{"formula": "Al2CrTa3C2", "sg": "P3m1", "xc": "HSE06", "frequency of the lowest Γ-point optical mode (negative values denote imaginary frequencies) [cm-1]": 72.57}
{"formula": "MgBa2S2Br2", "sg": "I4/mmm", "case": "+1.2% biaxial strain in the (001) plane", "xc": "PBEsol", "mean atomic volume [Å^3/atom]": 28.9}
{"formula": "Cu7Sb", "sg": "Fm-3m", "xc": "SevenNet-0 (machine-learned potential)", "ΔH_f [eV/atom]": 0.09}
{"formula": "Zr6ZnSb2", "sg": "P-62m", "case": "at 2 GPa", "xc": "vdW-DF2", "mean atomic volume [Å^3/atom]": 23.0}
{"formula": "Sn3HfS6Se2", "sg": "P3m1", "xc": "HSE06+D3", "calculated band-gap energy [eV]": 1.21}
{"formula": "ordered VS0.8Se1.2", "sg": "P3m1", "xc": "rMS-RPBEl", "D(E) averaged from about 0.4 eV below to about 0.4 eV above E_F [states/eV per atom]": 0.629}
{"formula": "Hf5Os4Co", "sg": "P4/mmm", "case": "+1.5% biaxial strain in the (001) plane", "xc": "PBEsol+SOC", "D(E) averaged from about 0.2 eV below to about 0.2 eV above E_F [states/eV per atom]": 0.355}
{"formula": "TiS2Br2", "sg": "C2/m", "case": "on the lattice of ZrS2Br2", "xc": "OFR2", "calculated direct band gap [eV]": 1.007}
{"formula": "WSSe", "sg": "P3m1", "case": "+0.75% biaxial strain in the (0001) plane", "xc": "PET-OMat-S+D3(BJ) (machine-learned potential)", "mean atomic volume [Å^3/atom]": 18.9}
{"formula": "AlZnMg6", "sg": "Cmmm", "case": "P4/mmm order", "xc": "MACE-MPA-0 (machine-learned potential)", "mean atomic volume [Å^3/atom]": 20.7}
{"formula": "ZnS", "sg": "P6_3/mmc", "xc": "sX-LDA", "calculated direct band gap [eV]": 2.064, "observed": "ZnS (sphalerite, F-43m): band gap 3.67 eV"}
{"formula": "C6H4ClN3", "sg": "P-1", "case": "at 1 GPa", "xc": "r²SCAN+D3(BJ)", "unit cell dimension a [Å]": 6.227, "lattice constant b [Å]": 6.807, "lattice constant c [Å]": 7.811, "density [g/cm^3]": 1.857, "average nearest-neighbor distance [Å]": 1.218, "shortest bond length from N to its first coordination sphere [Å]": 1.314, "observed": "C6H4ClN3 (P-1): a = 6.376, b = 7.08, c = 7.992 Å (single crystal, 100 K, single-crystal diffraction, on the paper's own axes)"}
{"formula": "Pt3SnTe8", "sg": "P2/m", "xc": "PBEsol", "mean atomic volume [Å^3/atom]": 25.5}
{"formula": "KBa2BiO5", "sg": "Immm", "case": "-1.5% biaxial strain in the (010) plane", "xc": "r2SCAN", "mean atomic volume [Å^3/atom]": 18.5}
{"formula": "TaNbO5", "sg": "Cm", "case": "+1.5% shear strain between [001] and [010]", "xc": "HSE06", "calculated band-gap energy [eV]": 4.39}
{"formula": "Si9C7", "sg": "P3m1", "case": "at 4 GPa", "xc": "MN15-L", "calculated band-gap energy [eV]": 0.00}
{"formula": "CSe2", "sg": "P4_2/mnm", "case": "at 2 GPa", "xc": "r2SCAN", "remark": "doubtful", "reciprocal of the direction-averaged inverse hole effective mass [m_e]": 0.646}
{"formula": "Zr3Pt2NiSi3", "sg": "P3m1", "xc": "r2SCAN", "ΔH_f [eV/atom]": -1.04}
{"formula": "Fe13Ni", "sg": "Amm2", "case": "+1.5% biaxial strain in the (100) plane", "xc": "PBEsol", "remark": "doubtful", "D(E) averaged from about 0.4 eV below to about 0.4 eV above E_F [states/eV per atom]": 1.206, "DOS spin polarization near E_F [%]": 4.62, "highest spin moment of any atom [Bohr magnetons]": 1.736, "strain energy per atom [meV atom⁻¹]": 8.533, "avg. in-plane stress (+ = tension) [GPa]": 8.636}
{"formula": "Nb6HfC2N5", "sg": "Imm2", "case": "at 12 GPa", "xc": "PBEsol", "D(E) averaged from about 0.4 eV below to about 0.4 eV above E_F [states/eV per atom]": 0.400}
{"formula": "VAu2", "sg": "Cmcm", "case": "-4.5% uniaxial strain along [100], other dimensions held", "xc": "HSE06", "remark": "doubtful", "D(E) averaged from about 0.4 eV below to about 0.4 eV above E_F [states/eV per atom]": 0.315, "highest spin moment of any atom [Bohr magnetons]": 2.450, "strain energy per atom [meV atom⁻¹]": 26.37, "uniaxial stress (tension positive) [GPa]": -12.24}
{"formula": "Ti6CSe2", "sg": "C2/m", "xc": "PBEsol+DMFT", "largest lasting magnetic moment of any d shell in the paramagnetic regime [Bohr magnetons]": 0.189, "largest instantaneous d-shell moment m_inst [Bohr magnetons]": 1.665, "quasiparticle mass enhancement": 1.198}
{"formula": "In3Ti5", "sg": "Cmmm", "case": "on the lattice of Ti5Mg3", "xc": "r²SCAN+SOC", "D(E) averaged from about 0.2 eV below to about 0.2 eV above E_F [states/eV per atom]": 1.050}
{"formula": "InZnAgSe3", "sg": "Cm", "xc": "MACE-MPA-0+D3(BJ) (machine-learned potential)", "Voigt–Reuss–Hill shear modulus [GPa]": 13.03, "VRH Young's modulus [GPa]": 36.10, "Poisson's ratio from the Hill-averaged bulk and shear moduli": 0.386, "longitudinal sound speed in the polycrystalline material [km s⁻¹]": 3.540, "transverse wave speed c_T in a polycrystalline solid [km s⁻¹]": 1.527, "elastic Debye temperature θ_D [K]": 173.3}